First-principles data

Hg7InS6Cl5 in P-1; r2SCAN+D4; E_form -0.62 eV per atom
full-Heusler Ni₂HfSn; r2SCAN+D4; atomic volume 15.0 Å³/atom [observed: volume = 15.19 Å³/atom (diffraction)]
C15 LuFe₂ in Fd3̄m, cubic; BLYP; atomic volume 15.8 Å³/atom
CaZnOS in P6₃mc, hexagonal; revTPSS; calculated minimum direct band gap 2.83 eV [observed: band gap = 4.27 eV (powder, diffuse reflectance)]
beryllonite (NaBePO₄) in P2₁/c, monoclinic, on the r2SCAN+D4 structure; r²SCAN (remark: of the electrons alone, at long wavelengths); refractive index n 1.56; optical anisotropy Δn 0.0103 [observed: refractive index = 1.558 (beryllonite, at 589 nm, single listed index), size of the birefringence = 0.009 (beryllonite, single crystal, at 589 nm)]
D022 TaPd₃; BLYP; cell length a 3.989 Å; c-axis length 8.203 Å [observed: a = 3.89 Å (TiAl3 type (DO22))]
Magnéli phase V₄O₇; RPBE; spin magnetic moment μS on the vanadium atom 1.30 μ_B
Ba₂HgS₅ in Pnma, orthorhombic; PBEsol; calculated minimum direct band gap 1.60 eV
α-TeO₂ in P4₁2₁2, tetragonal; B3LYP; εs 20.8 [observed: static permittivity = 23.44 (paratellurite, single crystal, 300 K)]
Th3P4-type La₃Te₄; PBE+D3; cell length a 9.548 Å [observed: a = 9.634 Å (Th3P4 type)]
GaMo4S8 in F-43m; r2SCANh; calculated bandgap energy 0.81 eV
TiOCl in Pmmn, orthorhombic; B3LYP (remark: it relaxed far from the starting structure); calculated bandgap energy 2.56 eV [observed: optical gap = 2.0 eV (at an unstated temperature, by optical spectroscopy)]